Simulation summary

Calculations on AuLiO2Te2Y2 (space group P-4m2, no. 115) (+2.4% uniaxial strain along [100]) with DFT (r2SCAN) yield a calculated energy gap of 0.87 eV. With DFT (PBEsol), we obtain for CHf3N2 (space group P-3m1, no. 164) a calculated energy gap of 0.00 eV. With optB88-vdW, we obtain for ordered Cd0.5Zn0.5S0.75Se0.25 (space group Cmm2, no. 35) a calculated energy gap of 1.19 eV. With hybrid DFT (HSE06), we obtain for AgBa2O4Y (space group P4/mmm, no. 123) a calculated energy gap of 3.24 eV. With hybrid DFT (HSE06), we obtain for SrPdRuGe2 (space group I-4m2) (on the lattice of SrNiRuGe2) a calculated energy gap of 0.00 eV. Calculations on AsN (space group Cm, no. 8) with DFT (LDA) yield a calculated energy gap of 1.51 eV. With DD-r²SCANH, we obtain for CrVO4-type InO4V (+1.6% uniaxial strain along [100], other dimensions held) a calculated energy gap of 5.82 eV. With sX-LDA, we obtain for AlAsLaP (space group R3m, no. 160) (on the lattice of TlAlPAs) a calculated energy gap of 1.25 eV. Calculations on Co2Fe3Ni (space group Cmmm, no. 65) with hybrid DFT (HSE06) (remark: doubtful: the cell isn't fully relaxed) yield a calculated energy gap of 0.00 eV. With mBEEF, we obtain for ordered Ba0.5Sr0.5Ag2GeSi (space group Amm2, no. 38) (+1.5% biaxial strain in the (001) plane) a calculated energy gap of 0.00 eV. With DFT (PBEsol), we obtain for cubic O3Re (at 6 GPa) a calculated energy gap of 0.00 eV. In the lab, O3Re (Pm-3m) at ambient pressure shows a band gap of 0 eV (a metal, no gap). With HSE12, we obtain for AlAs2Ga2P (space group Imm2, no. 44) a calculated energy gap of 2.31 eV. With DFT (PBEsol), we obtain for ordered ZrCuGa0.5Al0.5 (space group P-6m2, no. 187) (on the lattice of Zr2Pt2GaAl) a calculated energy gap of 0.00 eV. Calculations on BaPbBO3Br (space group P3) (+2.4% biaxial strain in the (0001) plane, other dimensions held) with Hartree-Fock yield a calculated energy gap of 11.12 eV. With rVV10, we obtain for Ca3As2P (space group P-62m) (-1.5% uniaxial strain along [0001]) a calculated energy gap of 0.00 eV. Calculations on AgHfSc (space group P21/m, no. 11) with AM05 yield a calculated energy gap of 0.00 eV. With r²SCAN+SOC, we obtain for NPtTi3 (space group Pm-3m, no. 221) a calculated energy gap of 0.00 eV. Calculations on BaCaGaIr (space group R3m, no. 160) with WC yield a calculated energy gap of 0.00 eV. Calculations on AuZn5 (space group P-62m, no. 189) (at 10 GPa) with r²SCAN+SOC yield a calculated energy gap of 0.00 eV. Calculations on S3Se3Sn2Ti (space group P3m1, no. 156) with optB88-vdW yield a calculated energy gap of 0.34 eV. With rVV10, we obtain for WMo2Se2Te4 (space group P3m1) (+1% biaxial strain in the (0001) plane) a calculated energy gap of 0.43 eV. Calculations on CdGe2O5 (space group C2/c, no. 15) with DD-RSH-CAM yield a calculated energy gap of 5.18 eV. Calculations on GaAl3N2As2 (space group Cm) with hybrid DFT (HSE06) (remark: doubtful) yield a calculated energy gap of 0.31 eV. Calculations on AuCu2S4Si (space group I-42m, no. 121) with rev-vdW-DF2 yield a calculated energy gap of 0.00 eV.